{"compound": "BaHgSnS4", "space_group": "Ama2", "system": "Pb substituting for Ba, 1 in 4", "method": "OFR2", "remark": "doubtful: it includes the strain energy of another functional's geometry", "substitutional energy [eV]": 4.00}
{"compound": "Ba₃Sr₄", "space_group": "I4/mmm", "method": "r2SCAN+D4", "volume [Å³/atom]": 59.1}
{"compound": "B₈N₃P₄As", "space_group": "Pmm2", "method": "DFT-PBEsol", "formation enthalpy [eV atom⁻¹]": -0.27}
{"compound": "ZrVNi", "space_group": "Amm2", "method": "MS1", "DOS near EF (about ±0.4 eV) [states/eV per atom]": 1.129}
{"compound": "InAl₄PSb₄", "space_group": "I4̄", "method": "DFT-PBEsol", "second-order elastic constant C13 [GPa]": 43.13, "second-order elastic constant C33 [GPa]": 84.23, "second-order elastic constant C44 [GPa]": 38.02, "νH": 0.278, "estimated Vickers hardness (empirical correlation) [GPa]": 4.462, "longitudinal wave speed cL in a polycrystal [km/s]": 4.685}
{"compound": "Sr2ScNbO6", "space_group": "C2/m", "system": "neutral Sr vacancy, 30-atom cell, from the pure elements", "method": "MACE-MPA-0 (machine-learned potential)", "energy of formation [eV]": 7.83}
{"compound": "Pt₃Cu₄", "space_group": "I4/mmm", "method": "DFT-PBEsol", "DOS near EF (about ±0.2 eV) [states/eV per atom]": 0.643}
{"compound": "Mg₄Al₇Ge", "space_group": "C2", "system": "two solute atoms near each other", "method": "HISS", "DOS near EF (about ±0.4 eV) [states/eV per atom]": 0.364}
{"compound": "YbHg", "space_group": "Pm3̄m", "system": "Ti_Yb, on 1 of 16 sublattice sites", "method": "BEEF-vdW", "remark": "4f moments left out", "DOS near EF (about ±0.4 eV) [states/eV per atom]": 0.594, "total magnetization of the cell [Bohr magnetons]": 0.005, "largest atomic spin magnetic moment [Bohr magnetons]": 0.001}
{"compound": "Sr₃Au₂Ge₂(001) slab", "space_group": "C2/m", "system": "14.5 Å slab", "method": "optPBE-vdW", "DOS near EF (about ±0.2 eV) [states/eV per atom]": 0.830}
{"compound": "ScOI (scandium oxyiodide)", "system": "F_O (site 2 of 2) in a sheet, on 1 of 8 sublattice sites", "method": "hybrid DFT (HSE06)", "computed widest band gap in the vicinity of the Fermi level [eV]": 2.946, "computed energy of the lowest unoccupied state relative to the highest occupied state [eV]": 0.000}
{"compound": "ordered InCl₀.₆I₀.₄", "space_group": "C2/m", "method": "PET-OMat-S (machine-learned potential)", "volume [Å³/atom]": 38.0}
{"compound": "Ta₂MnCuPt₁₂", "space_group": "I4/mmm", "method": "BEEF-vdW", "remark": "doubtful: it includes the strain energy of another functional's geometry", "mixing enthalpy with respect to P4/mmm TaMnPt₆ and P4/mmm TaCuPt₆ [meV per atom]": 1.222}
{"compound": "Ca8Bi5S", "space_group": "I-4", "system": "Pb substituting for Bi (site 1 of 2), 1 in 10", "method": "vdW-DF3-opt2", "DOS near EF (about ±0.4 eV) [states/eV per atom]": 0.372}
{"compound": "YMoB₄", "space_group": "Pbam", "expt.": "a = 6.028, b = 11.645, c = 3.612 Å (single crystal, single-crystal X-ray diffraction, on the paper's own axes)", "method": "DFT (r2SCAN)", "cell parameter a [angstrom]": 6.027, "unit-cell edge length b [angstrom]": 11.64, "unit cell dimension c [angstrom]": 3.622}
{"compound": "FeN₂ (iron dinitride)", "space_group": "Pnnm", "method": "PBEsol+DMFT", "highest long-lived on-site d-electron moment in the paramagnetic (PM) phase [Bohr magnetons]": 0.641, "largest instantaneous d-electron local moment [Bohr magnetons]": 1.703}
{"compound": "MgAu₂F₈", "space_group": "C2/m", "system": "2D form, 1 layer thick", "method": "HISS+SOC", "computed bandgap [eV]": 5.29}
{"compound": "Hg₂B₂₃P₁₀As₁₀Sb₅", "space_group": "C2", "system": "distant pair", "method": "SOGGA", "remark": "doubtful: it includes the strain energy of another functional's geometry", "binding energy Eb of the defect pair (negative for attraction) [eV]": -0.582}
{"compound": "Y₂ScInN₄", "space_group": "Cmmm", "system": "neutral Va_In, 32 atoms/cell", "method": "RS-DDH", "remark": "doubtful: a hybrid seldom loses a moment, so this one has probably kept a false state from its start", "computed widest band gap in the vicinity of the Fermi level [eV]": 1.405, "computed energy of the lowest unoccupied state relative to the highest occupied state [eV]": 0.000, "total magnetization of the cell [Bohr magnetons]": 0.000, "largest atomic spin magnetic moment [Bohr magnetons]": 0.000}
{"compound": "SrCa₂Au₃", "space_group": "P4/mmm", "method": "MACE-MPA-0 (machine-learned potential)", "volume [Å³/atom]": 25.6}
{"compound": "Zr₂Ni₂Sn", "space_group": "P4₂/mnm", "system": "neutral Va_Sn, 40 atoms/cell", "method": "DFT (r2SCAN)", "DOS near EF (about ±0.4 eV) [states/eV per atom]": 0.604}
{"compound": "NaBa₃RuO₆", "space_group": "R3̄c", "method": "DFT-PBEsol", "remark": "not the ground state", "largest atomic spin magnetic moment [Bohr magnetons]": 1.611}
{"compound": "WCo₅(101̄0) slab", "space_group": "P6̄2m", "system": "3.8 Å slab", "method": "DFT-PBEsol", "surface energy γ [J/m2]": 3.29}
{"compound": "Rb₂NbCl₆", "space_group": "Fm3̄m", "system": "neutral Heᵢ, 36 atoms/cell", "method": "PBEsol+DMFT", "highest long-lived on-site d-electron moment in the paramagnetic (PM) phase [Bohr magnetons]": 0.914, "largest instantaneous d-electron local moment [Bohr magnetons]": 1.595}